wurtzite AlN with 25% Y on the cation sublattice, the Y atoms occupying only every other basal plane, fully relaxed Al36Y12N48 supercell by r2SCAN+rVV10 (remark: not checked against measurements) → a lattice parameter 3.279 Å, lattice parameter c 5.190 Å
nitrogen substituting for oxygen in amorphous indium gallium oxide with In:Ga = 2:1, in place of an O atom that was bonded to two Ga (1.87, 1.89 Å) and two In (2.41, 2.47 Å) by r2SCAN meta-GGA (remark: a learned potential made the glass; not checked against measurements, and a related check on crystals missed; the RPA puts such levels lower in energy; one site in one model) → E_CBM - E(+1/−1) 1.15 eV
CH2CCH2(a) → CH2CCH(a) + H(a) on the Mo(321) facet by r2SCAN+rVV10//rev-vdW-DF2 (remark: the same calculation in rev-vdW-DF2 missed its lab check) → activation energy from the adsorbed reactant 0.33 eV, apparent activation barrier, referenced to the gas-phase reactant -3.05 eV
dissociation step Mo(NH)(OH)(ad) → Mo(OH)(ad) + NH(ad) on β-Mo2N(001) with mixed Mo/N termination by RPBE//rev-vdW-DF2 → activation energy from the adsorbed reactant 1.35 eV
Rh in Fm-3m, He migration by the interstitial mechanism, path: the lowest for long-range travel by DFT (PBEsol) (remark: it may have changed its form; this method missed its lab check) → lowest migration barrier over all orientations under -2% biaxial strain in the (111) plane 0.145 eV, lowest migration barrier over all orientations under +2% biaxial strain in the (111) plane 0.106 eV
gas-phase dissociation ZnCpEt → ZnCp + C2H5 by B2GP-PLYP-D3(BJ)//ωB97X-D3(BJ) (remark: not checked against measurements) → ΔE_diss(0 K) 2.74 eV
F adlayer on the Ir(111) surface, 1.03 nm² surface supercell by r2SCAN+rVV10//rev-vdW-DF2 → E_f per adsorbate at 13.6 nm⁻² (average, referenced to F2(g)) -2.61 eV, E_f per adsorbate at 15.5 nm⁻² (average, referenced to F2(g)) -2.61 eV, E_f per adsorbate at 17.4 nm⁻² (average, referenced to F2(g)) -2.26 eV
InGaZnO4 (amorphous, low density, 4.75 g/cm³), In atom (bonded to 5 O at 2.05 to 2.29 Å), defect-free, melt-quenched sample 6 by HSE06 on r2SCAN geometries (remark: such values missed their lab check, which had only other elements; a learned potential made the glass) → ¹¹⁵In C_Q 268 MHz
a-GaZnO (Ga:Zn = 1:5), Zn atom (neighbours O at 1.86, 1.99, 2.05 and 2.11 Å; nearest metal Zn at 2.82 Å; 3.46 Å from the defect) at an O vacancy holding two H (charge +1; as two H on metals; the missing O was bonded to 2 Ga and 1 Zn; nearest metals Ga at 1.7 Å, Zn at 1.8 Å, Ga at 2.9 Å, Zn at 3.5 Å and Zn at 3.5 Å) by HSE06 on r2SCAN geometries (remark: a learned potential made the glass; this form is never the stable one in HSE06) → s-orbital spin population in the atom's PAW sphere 0.000 electrons, p-electron spin moment of the atom within its PAW sphere 0.001 electrons, net spin of d character in the atom's projector augmented-wave sphere 0.004 electrons
reaction Ru(dmpd)2* → Ru(dmpd)* + dmpd* on Ru(0001), dmpd: 2,4-dimethylpentadienyl by RPBE//rev-vdW-DF2 (remark: this method puts whole depositions too far uphill) → energy change of the surface reaction, each species adsorbed on its own -2.02 eV
Si, chromium interstitial (Cr_i), using elemental reference phases for the atomic chemical potentials by r2SCAN with HSE06 band edges (remark: a lower state may be missing) → energy of defect formation with the Fermi level at the gap centre 1.61 eV, thermodynamically stable charge state at EF = E_VBM + Eg/2 1 e
V2AlC in P63/mmc by PBEsol on rescaled r2SCAN geometries → E_form -0.58 eV per atom [observed: formation enthalpy -188 kJ/mol (give or take 0.037, at 298 K, from a reaction's equilibrium temperature)]